We ran PBEsol on ordered GeS₀.₅Te₀.₅(010) surface (space group Cm) (film thickness 8.0 Å) and found that its theoretical min. direct gap is 0.799 eV.
When a nanosheet of monoclinic GeAs (2-layer) is calculated with HSE06@PBE, the theoretical min. direct gap is 1.610 eV. Experimentally, bulk GeAs (monoclinic layered, C2/m) has a band gap of 0.8 eV (single crystal, 77 K, scanning tunnelling spectroscopy).
When ordered Sn₀.₅Si₀.₅O₂(100) surface (space group P4̄2₁m) (film thickness 8.9 Å) is calculated with HSE06@PBE, the theoretical min. direct gap is 3.673 eV.
When the (010) surface of AlH3 (space group Pnnm) (3.7 Å film) is calculated with PBE, the theoretical min. direct gap is 3.308 eV. In the lab, bulk AlH3 (R-3c) shows an optical gap of 3.72 eV (powder, UV-vis diffuse reflectance absorption edge).
We ran PBE0@PBE on B1 NaCl(110) surface (film thickness 10.1 Å) and found that its theoretical min. direct gap is 6.293 eV. Experimentally, bulk NaCl (Fm-3m) has an optical gap of 7.9 eV (lowest absorption peak).
When ordered Si₀.₅Ge₀.₅O₂ (space group P2₁) is calculated with HSEsol, the theoretical min. direct gap is 6.162 eV.
We ran LDA on ordered Sc₀.₅Al₀.₅N (space group P4/mmm) and found that its theoretical min. direct gap is 0.590 eV.
When a nanosheet of WSeTe (space group Pm) (2-layer) is calculated with HSE06@PBE, the theoretical min. direct gap is 1.633 eV.
We ran PBE0@PBE on a (100)-oriented slab of GeSiN₂O (~10 Å thick, indexed on the ordered crystal's axes, outermost N replaced by Sb) and found that its theoretical min. direct gap is 2.730 eV.
When low cristobalite (SiO₂) is calculated with PBE+D3, the theoretical min. direct gap is 5.611 eV. As measured, SiO2 (P42/mnm) has an optical gap of 8.75 eV (single crystal, 290 K, optical absorption threshold).
We ran r2SCAN on the (10-10) surface of KAlMo2O8 (space group P-3m1) (4.9 Å film) and found that its theoretical min. direct gap is 0.776 eV.
When a nanosheet of Sb₂Se₂Te (space group R3̄m) (2-layer) is calculated with PBEsol, the theoretical min. direct gap is 0.426 eV.
When LiBeAs(100) surface (space group P4/nmm) (film thickness 9.4 Å) is calculated with HSE06@PBE, the theoretical min. direct gap is 2.041 eV.
We ran PBE on the (110) surface of HfSiO4 (space group I41/amd) (9.3 Å film) and found that its theoretical min. direct gap is 4.510 eV.
We ran WC on a (010)-oriented slab of RuTe₂ (thickness of about 13 Å, with substitution of the outermost Te by S) (remark: doubtful: the gap is so narrow that the bands may be crossed or inverted) and found that its theoretical min. direct gap is 0.550 eV.
When a (001)-oriented slab of ordered Hf₀.₅Ti₀.₅O₂ (around 7 Å in thickness, indices relative to the ordered structure's axes) is calculated with PBEsol, the theoretical min. direct gap is 3.412 eV.
When GeSc₂Se₂Te₂ (space group Imm2) is calculated with PW91, the theoretical min. direct gap is 0.409 eV.
When ordered InSe₀.₅S₀.₅ (space group P3m1) is calculated with HSE06@PBE, the theoretical min. direct gap is 1.156 eV.
We ran HSE06 on β-MoSi₂ and found that its theoretical min. direct gap is 1.132 eV.
We ran PBE+D3 on NaGeN (space group P63mc) and found that its theoretical min. direct gap is 1.744 eV.
When Pb₂SnSe₂Te(110) surface (space group I4/mmm) (film thickness 12.2 Å) is calculated with HSE06 (remark: doubtful: the step to a band edge, which was taken from another method's bands, may not hold here), the theoretical min. direct gap is 0.571 eV.
We ran PBE+D3(BJ) on a nanosheet of GaS (space group R3m) (3-layer) and found that its theoretical min. direct gap is 1.981 eV. In the lab, bulk GaS (P63/mmc) shows a smallest direct gap of 2.79 eV (powder, diffuse reflectance).
We ran HSEsol on 4H-SnS₂ (space group P6₃mc) and found that its theoretical min. direct gap is 2.171 eV. In the lab, SnS2 (CdI2 type, P-3m1) shows a smallest direct gap of 2.88 eV (single crystal, forbidden direct transitions, optical absorption).
We ran LDA on ScGeBiTe₄ (space group R3m) and found that its theoretical min. direct gap is 0.696 eV.